Simulation summary

Compound & Symmetry & System & Theory & Remark & Result & observed \\
\hline
Ag6GeSO8 & I41/amd & - & r2SCAN meta-GGA & - & energy of formation -0.9 eV/atom & - \\
Y3Pd12In & P4/mmm & neutral Pd on the Y site (site 1 of 2), 32-atom supercell, elemental reference states & r2SCAN meta-GGA & - & defect formation energy 3.6 eV & - \\
MgLa2Zn & Fm-3m & neutral Mg monovacancy, 32 atoms per supercell & r2SCAN meta-GGA & - & mean outward shift of the defect site's first shell of neighbours -0.150 Å; largest shift of a host atom 0.150 Å & - \\
Ti8PbSi3N4 & R-3m & - & MACE-MPA-0 (machine-learned potential) & - & shear modulus (Hill average) 77.18 GPa; Young's modulus (Hill average) 200.9 GPa; elastic constant C11 292.7 GPa; elastic constant C12 106.7 GPa; elastic constant C13 112.9 GPa; elastic constant C33 269.5 GPa & - \\
Ca2NbNi3As4 & P-4m2 & neutral Ni vacancy (4-fold site), 30-atom cell & r2SCAN meta-GGA & - & mean outward shift of the defect site's first shell of neighbours 0.085 Å; largest shift of a host atom 0.097 Å & - \\
Fe3Al2(010) surface & Fdd2 & 9.2 Å thick film & r2SCAN meta-GGA & - & calculated band gap 0.0 eV & - \\
Rb2ZrCl2I4(001) surface & C2/m & 19.2 Å thick film & HSE06 hybrid DFT & - & surface energy 0.0 J/m2 & - \\
In2HfCl2Br4 & C2/m & - & MACE-MPA-0 (machine-learned potential) & - & energy of formation -1.4 eV/atom & - \\
alpha-Li2IrO3 & C2/m & (010) surface, 12.6 Å film & HISS+SOC & - & calculated band gap 1.4 eV & bulk Li2IrO3 (C2/m): band gap 0.34 eV (optical conductivity onset) \\
Cs4RhO4(010) surface & C2/m & 6.6 Å thick film & AM05 & - & ionization energy 1.0 eV & - \\
SmScGe & I4/mmm & - & HSE06 hybrid DFT & - & calculated band gap 0.0 eV & - \\
FrNiBr3 & P63/mmc & neutral Ni-on-Br antisite, 30-atom cell & DFT (PBEsol) & - & net spin moment of the cell 11 μB; largest spin moment on one atom 1.357 μB & - \\
Rb3O4F & I4/mmm & - & HSE12s & - & density of states within about 0.2 eV of the Fermi level 1.317 states/eV per atom & - \\
V2AlN & P63/mmc & - & HSEsol & - & density of states within about 0.2 eV of the Fermi level 0.439 states/eV per atom & - \\
CuInSnS4 thiospinel & Imma & Zn substitutional on In, 1/4 substitution & MGGAC & - & calculated widest gap near the Fermi level 1.048 eV; calculated gap between filled and empty levels 0.000 eV & undoped CuInSnS4 (alloy, Fd-3m): band gap 1.58 eV (80 K, photoluminescence) \\
AlBP2(100) surface & Pmn21 & 5.2 Å thick film & r2SCAN meta-GGA & - & ionization energy 5.7 eV & - \\
Y2Zn2Al & P4/mbm & (100) surface, 6.9 Å film & r2SCAN meta-GGA & - & surface energy 1.3 J/m2 & - \\
NbRhCoGa(110) surface & F-43m & 8.6 Å thick film & BEEF-vdW & doubtful: it includes the strain energy of another functional's geometry & surface energy 1.8 J/m2 & - \\
TiNbSb & I4mm & - & DFT (PBEsol) & - & density of states within about 0.2 eV of the Fermi level 0.619 states/eV per atom; mean Fermi velocity 3.711 10⁵ m/s; shear modulus (Hill average) 83.42 GPa; Young's modulus (Hill average) 211.5 GPa; elastic constant C11 232.9 GPa; elastic constant C12 111.7 GPa & - \\
β′-Mg9Si5 & - & Ca substitutional on Mg (4-fold site), 1/18 substitution & DFT (PBEsol) & - & density of states within about 0.4 eV of the Fermi level 0.127 states/eV per atom & - \\
TiAl (titanium aluminide) & Pmma & - & r2SCAN meta-GGA & - & lattice constant a 5.825 Å; lattice constant b 3.902 Å; lattice constant c 5.718 Å & - \\
Bi2O2Se (bismuth oxyselenide) & I4/mmm & Te substitutional on Se, 1/5 substitution & HSE06 hybrid DFT & - & substitution energy 0.5 eV & - \\
In7GaSe8 & P3m1 & neutral Se monovacancy (site 8 of 8), 48 atoms per supercell & HSE06+D3(BJ) & - & calculated widest gap near the Fermi level 0.984 eV; calculated gap between filled and empty levels 0.984 eV & - \\
Cd5Hg3S4Se4 & R3m & P substitutional on Se (site 2 of 4), 1/12 substitution & DFT-LDA & - & calculated gap between filled and empty levels 0.000 eV & - \\